Computed values

PBE run on Sn3C2Ge in P3m1, N substituting for C (site 2 of 2), 25% N finished: density of states within about 0.4 eV of the Fermi energy = 0.242 states/eV per atom
PBE+D3(BJ) run on S2SnTe2Ti in No. 156, Cl substituting for S (next to 3 Sn), substituted fraction x = 1/8 finished: density of states within about 0.4 eV of the Fermi energy = 0.516 states/eV per atom
PBEsol run on alpha-PbO2-type SnO2 in Pbcn, (001) surface, 10.5 Å film finished: surface energy = 1.6 J m-2
PBE run on In2NiPdZn2Zr4 in No. 38 finished: density of states within about 0.4 eV of the Fermi energy = 0.653 states/eV per atom
vdW-DF-C09 run on epsilon-Ag3Sn in Pmmn, (100) surface, 4.8 Å film finished: density of states within about 0.2 eV of the Fermi energy = 0.474 states/eV per atom
PBE run on (1 0 0) TiW2 surface in No. 69, d_slab = 7.8 Å finished: density of states within about 0.2 eV of the Fermi energy = 0.968 states/eV per atom
HSE06@PBE run on (1 0 0) matlockite-type BaFI surface, d_slab = 4.6 Å finished: computed minimum direct energy gap = 5.019 eV
PBEsol run on rutile-type iridium dioxide, Sb substituting for Ir, substituted fraction x = 1/8 finished: density of states within about 0.4 eV of the Fermi energy = 0.422 states/eV per atom
HSE06@PBE run on stishovite (silicon dioxide) in No. 136, (0 0 1) face, d_slab = 4.0 Å finished: E_vac − E_CBM = 4.6 eV; vs expt.: SiO2 (amorphous): electron affinity 0.9 eV (298 K)
SCAN run on Al4LaY in No. 216, Zr substituting for La, substituted fraction x = 1/4 finished: density of states within about 0.4 eV of the Fermi energy = 0.496 states/eV per atom
PBE0@PBE run on (1 0 0) ordered Sn0.5Si0.5O2 surface in No. 31, d_slab = 8.9 Å finished: ionization energy = 8.2 eV
LDA run on (11-20) C2PbSi surface in No. 156, d_slab = 3.4 Å finished: ionization energy = 5.1 eV
PBE run on CsGaSTe in No. 9 (remark: doubtful) finished: electron effective mass = 1.68 mₑ
PBEsol run on ferroelectric LiNbO3 in R3c, (11-20) surface, 7.7 Å film finished: average nearest-neighbor distance = 1.878 angstrom, z_max − z_min of the slab's atomic positions = 7.936 angstrom, minimum interatomic distance = 1.761 angstrom
PBE run on (1 1 0) Cs2F6MoTl surface in No. 225, d_slab = 13.5 Å finished: net spin moment = 0.3 μ_B/atom
LDA run on (1 1 1) antifluorite lithium selenide surface, d_slab = 6.9 Å finished: computed VBM–CBM gap = 3.2 eV
HSE06 run on ordered Sn0.5Si0.5C in No. 156, Bi substituting for Sn (site 1 of 3), substituted fraction x = 1/9 finished: computed widest band gap in the vicinity of the Fermi level = 1.329 eV, computed occupied-unoccupied gap = 0.000 eV
LDA run on TaMoS4 in P-6m2, Sb substituting for Mo, 1 in 4 (remark: doubtful) finished: density of states within about 0.4 eV of the Fermi energy = 0.462 states/eV per atom
BLYP run on Ag3Au2Ni3Sn4 in No. 10 finished: ΔEf = 0.1 eV/atom
r2SCAN run on (1 0 0) Ni3Pd2 surface in No. 12, d_slab = 7.4 Å finished: computed VBM–CBM gap = 0.0 eV
WC run on MnP-type platinum monogermanide in No. 62 finished: density of states within about 0.4 eV of the Fermi energy = 0.271 states/eV per atom
PBE run on GeSi5P4N4 in Pm (remark: doubtful: the cell and its end members may not have kept one structure) finished: energy relative to the composition-weighted average of GeSi5N8 and GeSi5P8 in their Pm forms = 242.7 meV per atom
PBEsol run on (0 1 0) N2OTi2 surface in No. 36, d_slab = 6.0 Å finished: average nearest-neighbor distance = 1.795 angstrom, z_max − z_min of the slab's atomic positions = 5.804 angstrom, minimum interatomic distance = 1.750 angstrom
PBEsol run on GaPbY in No. 189 finished: ΔEf = -0.4 eV/atom
rev-vdW-DF2 run on Ge5Sn in No. 156 finished: density of states within about 0.2 eV of the Fermi energy = 0.068 states/eV per atom
LDA run on SnSi3Ge4 in Amm2, Bi substituting for Ge (next to 2 Si and 2 Sn), 1 in 16 (remark: doubtful: it includes the strain energy of another functional's geometry) finished: substitution energy E_sub = 1.5 eV
PBE run on (0 0 1) MoSi surface in No. 198, d_slab = 4.9 Å finished: average nearest-neighbor distance = 2.468 angstrom, z_max − z_min of the slab's atomic positions = 2.975 angstrom, minimum interatomic distance = 2.466 angstrom
PBEsol run on (0 1 0) alpha-vanadia surface, d_slab = 11.5 Å finished: E_vac − E_CBM = 5.5 eV; vs expt.: V2O5 (Pmmn): electron affinity 6.46 eV
PBEsol run on Br3PY2 in No. 123 finished: volumetric mass density = 4.315 g/cc, average nearest-neighbor distance = 2.772 angstrom, unit cell dimension a = 5.591 angstrom, unit cell dimension c = 5.522 angstrom, average distance d_avg from Br to the 2 nearest atoms = 2.772 angstrom
PBEsol run on C3NbTa5 in No. 8, vanadium substituting for Ta (site 1 of 5), x_V = 20% finished: density of states within about 0.4 eV of the Fermi energy = 0.396 states/eV per atom
PBE run on HfMoP in No. 189 (remark: doubtful) finished: density of states within about 0.2 eV of the Fermi energy = 0.363 states/eV per atom
MACE-MPA-0 (machine-learned potential) run on NiAs-type CrSb in P63/mmc finished: average volume per atom = 21 Å^3/atom; vs expt.: volume 19.88 Å³/atom (diffraction)